Calculated properties

SnZnS2 (P-6m2) by WC -> directionally averaged hole effective mass (harmonic mean) 1.258 m₀
CaMgB₈ (Pmn2₁, #31) by PET-OMat-S (machine-learned potential) -> enthalpy of formation -0.18 eV atom⁻¹
ordered CoGe₀.₂₅Si₀.₇₅ (R3, #146), uniaxially strained by +1.5% along [0001] by HSE06 -> theoretical bandgap energy 0.00 eV
Eu₂InGaO₅ (Ima2, #46) by PBE+U -> volume 15.1 A^3/atom
CsRbSnF₆ (P3m1, #156), +2% (101̄0) biaxial strain, out-of-plane dimension fixed by PBE0@PBE -> theoretical bandgap energy 8.55 eV
AlB₂N₃ (Cm, #8), 2 GPa by rev-vdW-DF2 -> a 12.68 Å, b 2.635 Å, lattice parameter c 7.402 Å, density 2.777 g/cm^3, average nearest-neighbor distance 1.509 Å, shortest Al–neighbor distance in the first coordination shell 1.766 Å
BC2N (Pmm2), +4.5% uniaxial strain along [010], other dimensions held by PBE -> ε(0) 8.2
Sb₂AsPF (C2/m, #12), -2% biaxial strain parallel to (001) by PBE+D3(BJ) -> volume 21.2 A^3/atom
body-centered tetragonal In by PBE -> volume 27.2 A^3/atom [experiment: volume 26.02 Å³/atom (diffraction)]
Cu₃BrI₂ (Cm, #8), Cm ordered phase by PET-MAD-S 1.6 (machine-learned potential) -> incompressibility 48 GPa
K2PdBr4 (P4/mmm) by TPSS (remark: doubtful: it includes the strain energy of another functional's geometry) -> enthalpy of formation -1.23 eV atom⁻¹ [experiment: formation enthalpy -908.8 kJ/mol]
InN, uniaxially strained by +1.5% along [11̄00] by vdW-DF-cx -> volume 15.7 A^3/atom [experiment: unstrained InN (P63mc): volume 15.39 Å³/atom (diffraction)]